Simulation summary

HSE06 predicts that the (100) SrZnO$_2$ surface (Pnma, No. 62) (11.6 Å film) (remark: doubtful: the cells may differ in a second way, such as a distortion that only some of them made, so their differences needn't come from the stated change) has a calculated band gap of 2.52 eV. Experimentally, SrZnO2 (Pnma) has a band gap of 3.95 eV (nanostructure, optical absorption edge).
PBEsol predicts that the (010) MgSnPAs surface (Cc, No. 9) (8.5 Å film) has a calculated band gap of 0.97 eV.
HSE06 predicts that SrAu$_2$P (I-4m2, No. 119) has a calculated band gap of 0.00 eV.
HSE06 predicts that KLaZr$_2$O$_6$ (C2/m, No. 12) has a calculated band gap of 5.27 eV.
HSE06 gives the (100) surface of Zn3SSe2 (I-4m2) (7.8 Å film) a calculated band gap of 3.03 eV.
HSE06 gives the (10-10) Ti$_6$GeSi$_2$ surface (P-62m, No. 189) (17.8 Å film) a calculated band gap of 0.00 eV.
r²SCAN gives CdHg$_3$STe$_3$ (Amm2, No. 38) a calculated band gap of 0.00 eV.
HSE12 gives the (11-20) Ti$_2$RhC surface (R-3m, No. 166) (8.9 Å film) a calculated band gap of 0.00 eV.
WC predicts that ScNb2Si2 (P4/mbm) has a calculated band gap of 0.00 eV.
rMS-RPBEl predicts that ZrNb3C3 (R3m) has a calculated band gap of 0.00 eV.
BEEF-vdW predicts that NiAuSn$_4$ (P4/mmm, No. 123) has a calculated band gap of 0.00 eV.
HSE12s gives Ba5Zn4Ga (P4/mmm) a calculated band gap of 0.00 eV.